Hf4S7Se3Sn in No. 156, +1.6% uniaxial strain along [11-20]; rev-vdW-DF2; average volume per atom: 23.3 Å3/atom
ordered AlTe0.5S0.5 in No. 123; r²SCAN; average volume per atom: 21.5 Å3/atom
Hf4Ag3PdCu4 intermetallic in No. 25; PBEsol; average volume per atom: 16.1 Å3/atom
PdTe5 in Cmmm; PBEsol; average volume per atom: 28.5 Å3/atom
AsBiK4Na2 in No. 187; HSE06; average volume per atom: 36.1 Å3/atom
CoNiAg2 intermetallic in No. 187; SevenNet-l3i5 (machine-learned potential); average volume per atom: 14.7 Å3/atom
Pb3SeTe2 in No. 139; r²SCAN; average volume per atom: 33.2 Å3/atom
tantalum iron silver oxide TaFeAgO6 in No. 149; MACE-MPA-0 (machine-learned potential); average volume per atom: 12.1 Å3/atom
SiO2 in C2/m; MACE-MPA-0 (machine-learned potential); average volume per atom: 8.5 Å3/atom; vs measured: SiO2 (P3221): volume 12.54 Å³/atom (diffraction)
Co2AuSn4 intermetallic in No. 166, at 2.5 GPa; PBEsol; average volume per atom: 18.6 Å3/atom
ordered Hf0.75Zr0.25Ru in No. 47; PBEsol; average volume per atom: 16.6 Å3/atom
scandium rhodium cobalt silicide ScRhCoSi2 in No. 5, -1% uniaxial strain along [100]; r²SCAN; average volume per atom: 14.4 Å3/atom
BrInSe in No. 186; vdW-DF3-opt1; average volume per atom: 27.9 Å3/atom
PbO in Fm-3m; optPBE-vdW; average volume per atom: 18.4 Å3/atom; vs measured: PbO (P4/nmm): volume 19.88 Å³/atom (300 K, diffraction)
C7H3F2N in P21/m; r2SCAN+D3(BJ); average volume per atom: 11.3 Å3/atom; vs measured: volume 11.80 Å³/atom (172 K, diffraction)
V11Mo intermetallic in No. 71; HSE06 (remark: doubtful: it relaxed to a cell whose proportions differ from the given one's by over 8%); average volume per atom: 13.3 Å3/atom